First-principles data

## GaInNSb (space group #156)
DFT-PBEsol results
volume: 21.4 Å³/atom

## C₃Ge (space group #115)
PET-OMat-S (machine-learned potential) results
volume: 8.7 Å³/atom

## Ni₂PdSb₄ (space group #12)
PET-OMat-S (machine-learned potential) results
volume: 20.1 Å³/atom

## Zn2SnSiN4 (space group Pc)
DFT-PBE results
volume: 12.2 Å³/atom

## B2 IrY (space group #221)
DFT-r2SCAN results
volume: 20.0 Å³/atom
measured: volume 19.65 Å³/atom (diffraction)

## AlGaNb₆ (space group #200)
PET-MAD-S 1.6 (machine-learned potential) results
volume: 17.4 Å³/atom

## RuNiAl3 (space group I4mm)
PET-OMat-S (machine-learned potential) results
volume: 13.3 Å³/atom

## Ge₂SiSn (space group #115)
DFT-PBE results
volume: 25.6 Å³/atom

## Hf₂N₆TiWZr₂ (space group #5)
SevenNet-0 (machine-learned potential) results
volume: 11.3 Å³/atom

## Al₂Bi₂Ga₂PSb (space group #5)
PET-MAD-S 1.6 (machine-learned potential) results
volume: 28.0 Å³/atom

## SnTe₄Zr (space group #10)
PBE+D3(BJ) results
volume: 30.2 Å³/atom

## selenium (space group #221)
PBEsol+D3(BJ) results
volume: 20.9 Å³/atom
measured: Se (P21/c): volume 29.25 Å³/atom (150 K, diffraction)

## cadmium tin phosphide chalcopyrite
PBE+D3 results
volume: 25.5 Å³/atom

## GeO₄Sn (space group #113)
MACE-MPA-0 (machine-learned potential) results
volume: 11.1 Å³/atom

## CdMgS₄Se₂Zn₄ (space group #21)
PET-OMat-S (machine-learned potential) results
volume: 22.8 Å³/atom

## Mg2CdHg3S6 (space group Cm)
DFT-PBEsol results
volume: 24.3 Å³/atom

## SnSi2O6 (space group C222)
DFT-PBEsol results
volume: 16.2 Å³/atom

## niobium diboride (space group #65)
DFT-PBE results
volume: 9.3 Å³/atom

## Mo₃W (space group #65)
PET-MAD-S 1.6 (machine-learned potential) results
volume: 15.9 Å³/atom

## Ge₃Si₂Sn₃ (space group #8)
GFN1-xTB (tight binding) results
volume: 26.6 Å³/atom

## Mo₂W (space group #164)
PET-MAD-S 1.6 (machine-learned potential) results
volume: 15.9 Å³/atom

## KO3Br (space group R3m)
DFT-PBEsol results
volume: 16.8 Å³/atom
measured: volume 16.95 Å³/atom (diffraction)

## HfN₃TiZr (space group #156)
DFT-PBEsol results
volume: 10.9 Å³/atom

## O₄SiSn (space group #20)
r²SCAN+D3(BJ) results
volume: 15.1 Å³/atom